We ran PET-MAD-S 1.6 (machine-learned potential) on LaIr in Cmcm and found that its cell volume per atom is 24 A^3/atom. We ran r2SCAN on MgHgZnSe$_3$ in P3m1 ((11$\bar{2}$0) biaxial strain, ε = -2%) and found that its cell volume per atom is 26 A^3/atom. We ran HSE06 on PtAuZn in I4mm and found that its cell volume per atom is 15 A^3/atom. When Sb4O2S2TeSe in Cm (+2% uniaxial strain along [010]) is calculated with rVV10, the cell volume per atom is 25 A^3/atom. We ran mBEEF on CsRbThGeS$_4$ in P2/m and found that its cell volume per atom is 30 A^3/atom. When TlHS in P$\bar{1}$ is calculated with r2SCAN+D3(BJ), the cell volume per atom is 23 A^3/atom. When Pb3Ge7 in R3m is calculated with r2SCAN+rVV10, the cell volume per atom is 27 A^3/atom. When LaPd4In2 in I4/mmm is calculated with PET-MAD-S 1.6 (machine-learned potential), the cell volume per atom is 19 A^3/atom. We ran PBEsol on Ga$_2$B$_2$N$_3$Sb in R3m and found that its cell volume per atom is 12 A^3/atom. We ran r2SCAN on Ta3Sn in Cmcm and found that its cell volume per atom is 19 A^3/atom. When Ta3Sn (Pm-3n) is measured, the volume is 18.36 Å³/atom (diffraction). We ran SevenNet-0 (machine-learned potential) on K$_3$InI$_4$ in I4/mmm (+1% uniaxial strain parallel to [100]) and found that its cell volume per atom is 47 A^3/atom. When Ta$_5$Ru in C2/m is calculated with PET-OMat-S (machine-learned potential), the cell volume per atom is 17 A^3/atom.